At the WC level, rhombohedral Ni3Se2 shows a formation energy of -0.16 eV per atom. As measured, it has a formation enthalpy of -179.5 kJ/mol, or -0.3721 eV/atom (298.15 K, direct reaction calorimetry).

According to r²SCAN, SnPb3Ge4Si4 (space group P1) has a formation energy of 0.19 eV per atom.

At the LDA level, ordered AgIn0.5Ga0.5O2 (space group R-3m) (1 + 1 superlattice) (remark: doubtful: it includes the strain energy of another functional's geometry) shows a formation energy of -1.38 eV per atom.

According to MS2, Mg2CuGaTe4 (space group I-42m) has a formation energy of -0.56 eV per atom.

At the PBEsol level, NaTaO3 (space group R-3) shows a formation energy of -2.68 eV per atom. In the lab, NaTaO3 (orthorhombic perovskite, Pnma) shows a formation enthalpy of -1378 kJ/mol (powder, 298 K, oxide melt solution calorimetry with thermochemical cycle).

At the r2SCAN+D3(BJ) level, Sn3Se4Te2 (space group P3m1) shows a formation energy of -0.31 eV per atom.

At the vdW-DF2 level, BaAgCu (space group P-6m2) shows a formation energy of -0.43 eV per atom.

According to PBEsol, Ag6S2Se (space group I4/mmm) has a formation energy of 0.03 eV per atom.

According to r²SCAN, InGa5As6 (space group P3m1) has a formation energy of -0.42 eV per atom.

According to HSE06, InCdF3 (space group Pm-3m) has a formation energy of -2.01 eV per atom.

At the r²SCAN level, Ba3GaO4F (space group I4/mcm) shows a formation energy of -2.96 eV per atom.

According to PBEsol+D3(BJ), Cs2RbKCl2F2 (space group P2/m) has a formation energy of -2.50 eV per atom.

According to optB88-vdW, Rh6ZnAgGa4 (space group I4/mmm) (remark: doubtful: it includes the strain energy of another functional's geometry) has a formation energy of -0.45 eV per atom.

According to HSE06, BeGePAs (space group I2_12_12_1) has a formation energy of -0.30 eV per atom.

At the r²SCAN level, Co4As3PSeS3 (space group R3) shows a formation energy of -0.49 eV per atom.

At the PET-OMAD-S+D3(BJ) (machine-learned potential) level, Al5As3Sb2 (space group I-4m2) shows a formation energy of -0.21 eV per atom.

At the PBEsol level, Ge2BiInTe5 (space group Cm) shows a formation energy of -0.11 eV per atom.

At the LDA level, CrMn2Pd (space group Fm-3m) (remark: doubtful) shows a formation energy of 0.28 eV per atom.

At the optB88-vdW level, ZrAuAg2 (space group I4/mmm) shows a formation energy of -0.18 eV per atom.

According to HSE06, CaLaRh2 (space group Fm-3m) has a formation energy of -0.62 eV per atom.

According to PET-MAD-S 1.6 (machine-learned potential), Ag6TaNbS8 (space group P-4m2) has a formation energy of -0.59 eV per atom.

According to MS-B86bl, HfTi2WN4 (space group Pmm2) (remark: doubtful: it includes the strain energy of another functional's geometry) has a formation energy of -1.17 eV per atom.

According to PET-MAD-S 1.6 (machine-learned potential), BaLa2Zn3 (space group P4/mmm) has a formation energy of -0.27 eV per atom.

At the MS-B86bl level, Cd5Al3 (space group P4/mmm) shows a formation energy of 0.11 eV per atom.

According to vdW-DF-cx, B3AlPSb3 (space group R3m) (remark: doubtful: it includes the strain energy of another functional's geometry) has a formation energy of 0.37 eV per atom.

At the r²SCAN level, Pb2BO3Br (space group P321) shows a formation energy of -1.84 eV per atom.

According to PBEsol+D3(BJ), ordered Sn0.25Ge0.75Se2 (space group C2) (remark: doubtful: it includes the strain energy of another functional's geometry) has a formation energy of -0.19 eV per atom.

At the LDA level, LaCuGa (space group C2/m) (remark: doubtful: it includes the strain energy of another functional's geometry) shows a formation energy of -0.41 eV per atom.

According to HSE06, Ti3Ru (space group Immm) (remark: doubtful: it includes the strain energy of another functional's geometry) has a formation energy of -0.49 eV per atom.

At the r²SCAN level, MnFePt2Ni4 (space group C222) shows a formation energy of -0.25 eV per atom.

At the LDA level, MgIn2HfO6 (space group R3) (remark: doubtful: it includes the strain energy of another functional's geometry) shows a formation energy of -2.66 eV per atom.

At the LDA level, Hf2SnS4TeSe (space group Cm) (remark: doubtful: it includes the strain energy of another functional's geometry) shows a formation energy of -1.09 eV per atom.